First-principles data

formula	symmetry	case	theory	remark	B_0 [GPa]	lab value
Na2SnMoO6	R-3	-	PET-OMat-S+D3(BJ) (machine-learned potential)	-	140	-
MnFe2Co3	Pmmm	-	MEAM (force field)	-	194	-
cubic VNiSi	F-43m	-	PET-OMat-S (machine-learned potential)	-	158	-
rhombohedral Sn2ZrNbO6	R3m	-	DFT (PBEsol)	-	135	-
InGa2Al2Sb5	R3m	-	PET-MAD-S 1.6 (machine-learned potential)	-	48	-
trigonal ordered Sc0.5Al0.5N	P3m1	-	DFT (PBE)	-	157	-
wurtzite AlP	-	-	GFN1-xTB (tight binding)	-	68	AlP (F-43m): bulk modulus 95 GPa
TiVC	R3m	-	DFT (PBE)	-	170	-
ZrGeO4	P4/nbm	-	rigid-ion Morse (force field)	-	262	ZrGeO4 (I41/a): bulk modulus 238 GPa
rhombohedral GeSi3C	R3m	-	MACE-MPA-0 (machine-learned potential)	-	93	-
InGa3N4	P3m1	-	DFT (PBEsol)	-	170	-
L21 Co2MnSi	-	-	r2SCAN meta-GGA	-	237	-
tetragonal ordered In0.8Ga0.2Sb	I-4m2	-	PET-OMAD-S (machine-learned potential)	-	42	-
trigonal ordered CuIn0.5Ga0.5O2	P-3m1	-	SevenNet-0+D3(BJ) (machine-learned potential)	-	140	-
diamond cubic Si	Fd-3m	-	PW91	-	89	bulk modulus 98 GPa (diamond)
tetragonal PbGeSi14	P-4m2	-	PET-OMat-S (machine-learned potential)	-	78	-
tetragonal ordered Cd0.5Zn0.5Se	P-4m2	-	DFT-LDA	-	65	-
Sc2InN3	I4/mmm	-	SevenNet-l3i5 (machine-learned potential)	-	185	-
rhombohedral ordered CdIn1.5Ga0.5O4	R-3m	-	MACE-MPA-0 (machine-learned potential)	-	131	-
orthorhombic Sr3Bi4	Fdd2	-	SevenNet-0 (machine-learned potential)	-	24	-
tetragonal SnPbSi14	P-42m	-	GFN1-xTB (tight binding)	-	78	-
hexagonal ZrMo2N3	P6322	-	PET-OMat-S (machine-learned potential)	-	289	-
zinc-blende MgSe	F-43m	with the lattice vectors of AgSe	DFT (PBEsol)	-	58	MgSe (Fm-3m): bulk modulus 62.8 GPa (powder, energy-dispersive X-ray diffraction under pressure)
cubic perovskite CaSnO3	Pm-3m	-	DFT (PBEsol)	-	139	CaSnO3 (GdFeO3-type perovskite, Pnma): bulk modulus 163 GPa (isothermal, from high-pressure compression)
CuAlO2	R3m	-	SevenNet-l3i5 (machine-learned potential)	doubtful: the cell is unstable against strain in DFT	87	CuAlO2 (R-3m): bulk modulus 200 GPa (high-pressure X-ray diffraction)
monoclinic CaHfTa2O8	P2	-	MACE-MPA-0 (machine-learned potential)	-	145	-
monoclinic Ce2Pt2CdPb	Cm	-	MACE-MPA-0 (machine-learned potential)	-	64	-
Ga2AlPAs2	P3m1	-	DFT (PBE)	-	68	-
cubic NiZn3	Pm-3m	-	DFT (PBEsol)	-	136	-
rhombohedral CaCdFe4O8	R3m	-	PET-OMat-S (machine-learned potential)	-	136	-
wurtzite MgO	P63mc	-	DFT (PBEsol)	-	114	MgO (phase not stated): bulk modulus 153.3 GPa (293 K, cubic, from single-crystal elastic constants)
NbBiO5	Cc	-	SevenNet-l3i5 (machine-learned potential)	-	86	-